DFT results

formula & space group & system & method & remark & result & experimental value \\
\hline
tetragonal AlB3N4 & P-4m2, #115 & - & r2SCAN & - & volume 6.9 Å³ per atom & - \\
rhombohedral NaAgO & R3m, #160 & - & r2SCAN & doubtful: it relaxed to a cell whose proportions differ from the given one's by over 8% & formation energy -0.63 eV per atom & - \\
tetragonal Fe3Co2Mn & P4/mmm, #123 & - & PBEsol & doubtful: it includes the strain energy of another functional's geometry & formation energy 0.06 eV per atom & - \\
LiCaAlAs2 & Pmmm & - & PET-OMat-S (machine-learned potential) & - & lowest optical phonon at the zone centre (negative if imaginary) 65.71 cm⁻¹ & - \\
TiWO5 & I4mm & at 8 GPa & r2SCAN & - & change in volume -5.587 % & - \\
trigonal Sn4S5Se3 & P3m1, #156 & under biaxial strain of -4.5% in the (0001) plane & MACE-MPA-0+D3(BJ) (machine-learned potential) & - & energy relative to the unstrained cell 51.52 meV/atom; mean in-plane stress, positive in tension -8.411 GPa & - \\
rhombohedral Pb3Sn2S2Se3 & R3m, #160 & under biaxial strain of -3% in the (001) plane & PBEsol & - & theoretical band gap 0.00 eV & - \\
rhombohedral Mo2RhNiAl4 & R-3m, #166 & at a pressure of 4 GPa & PBE & - & lattice constant a 4.292 Å; lattice constant c 20.76 Å; density 6.940 g/cm³; mean distance to the nearest neighbour 2.571 Å; shortest distance from Rh to its first shell of neighbours 2.538 Å; longest distance from Rh to its first shell of neighbours 2.616 Å & - \\
tetragonal Ti2TaRu3 & P4/mmm, #123 & - & RPBE & doubtful: it includes the strain energy of another functional's geometry & formation energy -0.58 eV per atom & - \\
trigonal SnPtS4 & P3m1, #156 & - & r2SCAN+D3(BJ) & - & elastic constant C33 30.38 GPa; elastic constant C44 10.78 GPa; Poisson's ratio (Hill average) 0.243 & - \\
B6Sb & R-3m & - & PET-OMAD-S (machine-learned potential) & without LO-TO splitting & highest zone-center phonon frequency 963 cm⁻¹ & - \\
orthorhombic SrAl2SnO6 & Imm2, #44 & - & PBE & - & formation energy -2.44 eV per atom & - \\
cubic SrTiO3 & Pm-3m & - & HSE06 & - & theoretical smallest direct gap 3.565 eV & smallest direct gap 3.85 eV (spectroscopic ellipsometry at room temperature) \\
tetragonal PtCoCuAl & P4mm, #99 & - & PBE & - & formation energy -0.25 eV per atom & - \\
trigonal InGaN2 & P3m1, #156 & under biaxial strain of +0.75% in the (0001) plane & GFN1-xTB (tight binding) & - & lowest optical phonon at the zone centre (negative if imaginary) 78.82 cm⁻¹ & - \\
brannerite-type zinc metavanadate & C2/m, #12 & under uniaxial strain of -3.6% in the [010] direction, other dimensions fixed & r2SCAN & - & theoretical smallest direct gap 2.532 eV & unstrained ZnV2O6 (C2/m): smallest direct gap 2.6 eV (powder, diffuse reflectance) \\
tetragonal PZT 50/50 & P4/mmm, #123 & - & SevenNet-0 (machine-learned potential) & without LO-TO splitting & highest zone-center phonon frequency 713 cm⁻¹ & - \\
InGaTeSe & P2/m & -1.6% uniaxial strain along [001] & r2SCAN & - & lattice constant a 7.186 Å; lattice constant b 4.210 Å; lattice constant c 10.17 Å; density 6.332 g/cm³; mean distance to the nearest neighbour 2.889 Å; shortest distance from Se to its first shell of neighbours 2.856 Å & - \\
hexagonal Be2Os & P63/mmc, #194 & - & PET-OMat-S (machine-learned potential) & - & formation energy -0.29 eV per atom & - \\
γ-TaNO & - & - & PBE & - & theoretical smallest direct gap 2.470 eV & smallest direct gap 2.59 eV (powder, optical) \\
rhombohedral Cr2AlGaO6 & R3, #146 & - & PET-OMat-S (machine-learned potential) & not the ground state & volume 9.8 Å³ per atom & - \\
rhombohedral MgPbS2 & R3m, #160 & - & WC & - & mean electron effective mass 0.53 electron masses & - \\
CsCl-type AgLa & Pm-3m, #221 & - & rSCAN & - & density of states within about 0.2 eV of the Fermi level 0.872 states/eV per atom; mean Fermi velocity 5.272 10⁵ m/s & - \\
cubic palladium & Fm-3m, #225 & under uniaxial strain of +1% in the [111] direction, other dimensions fixed & PBEsol & - & theoretical band gap 0.00 eV & unstrained Pd (Fm-3m): band gap 0 eV (a metal, no gap) \\
cubic Cs2NaAgF6 & Fm-3m, #225 & - & PBEsol & - & density of states within about 0.2 eV of the Fermi level 0.930 states/eV per atom & - \\
epsilon-FeSi-type nickel monosilicide & - & +4.5% [110] uniaxial strain & PBE & - & density of states within about 0.2 eV of the Fermi level 0.317 states/eV per atom; energy relative to the unstrained cell 6.674 meV/atom; uniaxial stress, positive in tension 3.795 GPa & - \\
GeCuPF & P4/mmm & on the lattice of SnCuPF & r2SCAN & - & bulk modulus 39 GPa & - \\
BaSrPt2O6 & P-6m2 & at 7.5 GPa & HSE03 & - & theoretical band gap 3.07 eV & - \\
cubic CsKSiF6 & F-43m, #216 & - & PBEsol & - & volume 17.3 Å³ per atom & - \\
orthorhombic BST50 & Imm2, #44 & - & PBE & - & mean electron effective mass 0.65 electron masses & - \\
rhombohedral Al2PAs & R3m, #160 & under biaxial strain of +2.4% in the (0001) plane & HSE06@PBE & - & theoretical smallest direct gap 2.527 eV & - \\
trigonal LuYO3 & P3m1, #156 & - & PBE & - & formation energy -3.58 eV per atom & - \\